formula & symmetry & case & experiment & method & remark & result \\
\hline
Cs$_2$MnS$_2$ & Ibam & ε_[001] = +0.75%, uniaxial & Cs2MnS2 (Ibam): a = 7.589, b = 13.781, c = 6.414 Å (diffraction, on the paper's own axes) & DFT (PBEsol) & - & lattice constant a 7.201 Å; lattice constant b 13.72 Å; lattice constant c 6.438 Å; density 4.019 g/cm³; mean distance to the nearest neighbour 2.851 Å; shortest distance from Cs to its first shell of neighbours 3.505 Å \\
YNbO4 & Cmmm & at 3 GPa & - & r2SCAN meta-GGA & - & electron effective mass 0.88 m_e \\
Na$_3$MnCPO$_7$ & P2$_1$/m & - & - & DFT (PBEsol) & - & largest spin moment on one atom 4.375 μB \\
K$_2$PbCdCl$_6$ & P4/mmm & - & - & SevenNet-l3i5 (machine-learned potential) & - & lowest optical phonon at the zone centre (negative if imaginary) -49.81 cm⁻¹ \\
GeS & R3m & -2% biaxial strain in the (0001) plane & unstrained GeS (Pnma): volume 20.48 Å³/atom (diffraction) & rev-vdW-DF2 & - & volume 20.2 Å³/atom \\
La$_4$CoIn & F$\bar{4}$3m & - & - & DFT (PBE) & - & largest spin moment on one atom 0.000 μB \\
CaH$_{12}$O$_6$Cl$_2$ & P321 & - & - & LAK & - & hole mass (harmonic mean over directions) 1.827 m_e \\
YBaCuFeO$_5$ & P4mm & -1.5% biaxial strain parallel to (001) & - & DFT-LDA & doubtful & spin polarisation near the Fermi level -22.31 % \\
GaB$_3$N$_3$P & Pmm2 & P = 8 GPa & - & rev-vdW-DF2 & - & lattice constant a 2.788 Å; lattice constant b 5.760 Å; lattice constant c 5.046 Å; density 3.590 g/cm³; mean distance to the nearest neighbour 1.541 Å; shortest distance from P to its first shell of neighbours 1.773 Å \\
VSbCl & P3m1 & lattice parameters set to TaSbCl values & - & PBE+D3(BJ) & doubtful & density of states within about 0.2 eV of the Fermi level 0.496 states/eV per atom; spin polarisation near the Fermi level -1.90 % \\
simple cubic tin & - & P = 8 GPa & Sn (I41/amd) at ambient pressure: volume 27.06 Å³/atom (298 K, diffraction) & DFT (PBEsol) & - & volume 24.8 Å³/atom \\
CrCo$_2$Cu & R$\bar{3}$m & - & - & DFT (PBE) & - & volume 11.1 Å³/atom \\
KTaO3 & Pm-3m & -2% biaxial strain in the (001) plane & unstrained KTaO3 (Pm-3m): smallest direct gap 4.15 eV (295 K, spectroscopic ellipsometry) & GW (G0W0 from PBE) & - & calculated smallest direct gap 3.932 eV \\
VNbS$_4$ & - & isolated sheet, uniaxial ε = +2% along the shortest lattice translation & - & DFT (PBE) & - & work function 5.94 eV \\
PtNiGeSi & Pm & - & - & DFT (PBE) & - & formation energy -0.49 eV/atom \\
vanadium pentoxide & - & isolated sheet & - & r2SCAN meta-GGA & - & ionization potential 9.19 eV \\
ZrTi$_3$O$_8$ & C2/m & +1% biaxial strain parallel to (001) & - & rigid-ion Morse (force field) & - & volume 11.1 Å³/atom \\
Ge$_4$SSe$_2$Te & Pm & ε_[100] = +3.6%, uniaxial & - & GW (G0W0 from PBEsol) & - & calculated smallest direct gap 1.131 eV \\
TiV$_3$O$_8$ & P2/m & -1.5% biaxial strain parallel to (001) & - & revPBE & - & density of states within about 0.4 eV of the Fermi level 0.407 states/eV per atom; spin polarisation near the Fermi level 89.28 %; largest spin moment on one atom 1.131 μB \\
Zr4TaNbMo2N8 & Fmm2 & +3% biaxial strain in the (001) plane, other dimensions held & - & DFT (PBEsol) & - & density of states within about 0.4 eV of the Fermi level 0.365 states/eV per atom; energy relative to the unstrained cell 41.56 meV/atom; mean in-plane stress, positive in tension 19.34 GPa \\
WMoSe4 & - & sheet & - & r2SCAN meta-GGA & - & electron affinity 5.17 eV \\
InGaP$_2$ & P3m1 & ε_[11$\bar{2}$0] = +2%, uniaxial & unstrained InGaP2 (alloy, F-43m): band gap 1.9 eV (295 K) & GW (G0W0 from PBE) & - & calculated band gap 1.19 eV \\
SiGe$_3$C$_4$ & P$\bar{4}$3m & ε$_{biax}$ = +3% in the (111) plane, all other strains zero & - & DFT (PBEsol) & - & calculated band gap 1.50 eV \\
Rh$_3$Ge & Pm$\bar{3}$m & - & - & PET-OMat-S (machine-learned potential) & - & bulk modulus 209 GPa \\